DFT results

Formula & Symmetry & System & Theory & Remark & Result & lab value \\
\hline
Ag2O3 & Fdd2, #43 & (100) biaxial strain, ε = -1% & r2SCAN+rVV10 & - & calculated lowest direct bandgap 1.003 eV & - \\
SnHfS4 & P3m1, #156 & (0001) biaxial strain, ε = -1.5% & GW (G0W0@HSE06) & - & calculated lowest direct bandgap 2.844 eV & - \\
La2SSeH2 & P-3m1, #164 & constrained to the Y2SSeH2 lattice & HSE06 & - & calculated lowest direct bandgap 3.096 eV & - \\
Ba3AsCl3 & Pm-3m & - & PBEsol & - & calculated lowest direct bandgap 0.807 eV & - \\
SiGe & R3m, #160 & - & optB86b-vdW & - & calculated lowest direct bandgap 0.780 eV & - \\
B5Bi2As2Sb & R3m, #160 & ε_biax = +2% in the (0001) plane, all other strains zero & AM05 & - & calculated lowest direct bandgap 0.167 eV & - \\
NaH2N & P-421m, #113 & ε_biax = -1.5% in the (001) plane, all other strains zero & DD-RSH-CAM & - & calculated lowest direct bandgap 6.205 eV & - \\
Ge3Si & P-4m2 & -1.5% uniaxial strain along [001] & HSE06 & - & calculated lowest direct bandgap 1.078 eV & - \\
rhombohedral LaAlO3 & R-3c & +2.4% biaxial strain in the (10-10) plane & PBEsol & - & calculated lowest direct bandgap 3.741 eV & unstrained LaAlO3 (R-3c): band gap 5.6 eV (single crystal, optical measurement) \\
Zn3CdTe4 & R3m, #160 & +4.5% strain along the [11-20] axis, no transverse cell relaxation & PBE0 & - & calculated lowest direct bandgap 2.321 eV & - \\
B1 BaTe & - & ε_biax = +1.5% in the (001) plane, all other strains zero & RS-DDH & - & calculated lowest direct bandgap 3.022 eV & - \\
ZnAs2 & I4122, #98 & constrained to the CdAs2 lattice & SCAN & doubtful: the gap is so narrow that the bands may be crossed or inverted & calculated lowest direct bandgap 0.582 eV & unstrained ZnAs2 (P21/c): band gap 0.92 eV \\
Zn5Se3Te2 & Imm2, #44 & - & M08-SO & - & calculated lowest direct bandgap 3.485 eV & - \\
MgCa2S3 & Cc, #9 & constrained to the Ca2MgSe3 lattice & LDA & - & calculated lowest direct bandgap 2.787 eV & - \\
Pb2SrO2I2 & C2/m, #12 & - & rVV10 & - & calculated lowest direct bandgap 2.407 eV & - \\
Mg2SeTe & R-3m, #166 & at 1 GPa & HSE06 & - & calculated lowest direct bandgap 2.112 eV & - \\
K2NiF4-type Ca2SiO4 & I4/mmm & +1.6% uniaxial strain along [110] & HSE06 & - & calculated lowest direct bandgap 6.953 eV & - \\
Ruddlesden-Popper SnBa2O4 & I4/mmm, #139 & +4.5% [100] uniaxial strain & MS1 & - & calculated lowest direct bandgap 3.397 eV & - \\
Ca4PSbO & I4mm, #107 & - & mBEEF & - & calculated lowest direct bandgap 1.887 eV & - \\
FrCsTiCl6 & F-43m & - & r2SCAN & - & calculated lowest direct bandgap 2.596 eV & - \\
Cd3Hg2S4Se & R3m, #160 & - & HISS & - & calculated lowest direct bandgap 1.142 eV & - \\
Cd3MgS3Se & P3m1, #156 & at 2 GPa & PBEsol & - & calculated lowest direct bandgap 1.043 eV & - \\
Pb5Se4Te & R-3m & -2% biaxial strain in the (0001) plane & HSE06 & - & calculated lowest direct bandgap 0.764 eV; strain energy Es 5.720 meV per atom; average in-plane stress (tensile positive) -1.540 GPa & - \\
Ba2H3Br & P-3m1, #164 & - & evGW@r2SCAN & doubtful: differences from other cells or methods may come from unequal k-meshes, smearings or other settings & calculated lowest direct bandgap 4.777 eV & - \\
InB3N4 & Cm, #8 & ε_biax = +1% in the (001) plane, all other strains zero & GW (G0W0@r2SCAN) & - & calculated lowest direct bandgap 1.755 eV & - \\
CdMg2CaO4 & Cmmm, #65 & (001) biaxial strain, ε = -3% & r2SCAN+D3(BJ)-ATM & - & calculated lowest direct bandgap 3.819 eV & - \\
Cd2SeTe & I-42d, #122 & - & HSE06 & - & calculated lowest direct bandgap 1.426 eV & - \\
CaRbCsClI3 & Imm2, #44 & - & PBEsol & - & calculated lowest direct bandgap 3.979 eV & - \\
Ga2InSb3 & I-4m2, #119 & at 3 GPa & HSE06 & - & calculated lowest direct bandgap 0.854 eV & - \\
Rb2ZnGeS4 & I-42m & on the lattice of Rb2ZnGeSe4 & HSE06 & - & calculated lowest direct bandgap 3.515 eV & - \\
AlN & F-43m & -1% uniaxial strain along [111] & sX-LDA & - & calculated lowest direct bandgap 5.166 eV & AlN (F-43m): smallest direct gap 5.93 eV (film, spectroscopic ellipsometry) \\
monoclinic HfO2 & - & -3.6% [100] uniaxial strain & PBE0 & - & calculated lowest direct bandgap 6.684 eV & unstrained HfO2 (monoclinic, P21/c): smallest direct gap 5.61 eV (powder, 300 K, diffuse reflectance) \\